Computed values

PET-OMAD-S+D3(BJ) (machine-learned potential) predicts that germanium dioxide (Fddd) has a mean atomic volume of 16.4 Å3/atom. Measurements on GeO2 (P42/mnm) find a volume of 9.22 Å³/atom (diffraction).